Within r²SCAN, UPt₃ in P6₃/mmc is found to have a bulk modulus K of 204 GPa. In experiments on UPt3 (P63/mmc), the bulk modulus is 208.1 GPa.

the PbZrO₄ (100) surface in Cmmm was studied in r2SCAN+rVV10, where its surface energy γ equals 1.06 J/m2.

Ca₃In₂Ge₃O₁₂ in Ia3̄d (start: r²SCAN) was studied in GW (G0W0@r2SCAN), where its theoretical bandgap energy equals 5.44 eV.

Within HSE06, scheelite-type lead molybdenum oxide is found to have a theoretical bandgap energy of 3.75 eV.

titanite-type CaAlSiO₄F (start: r²SCAN) was studied in GW (G0W0@r2SCAN), where its theoretical bandgap energy equals 8.85 eV.

Within GGA-PBEsol, the Er₆CoTe₂ (001) surface in Amm2 (non-spin-polarized) is found to have a surface energy γ of 0.95 J/m2.

Within r2SCAN (on a learned potential's structures, which DFT didn't relax again where its forces were small, with any size correction from that potential's own relaxations), wolframite-type scandium orthotantalate in P2/c is found to have a migration energy Em of H_i along the easiest route of 0.786 eV.

Within r²SCAN, Li2W2O7 in P-1 is found to have a formation energy of -2.39 eV atom⁻¹.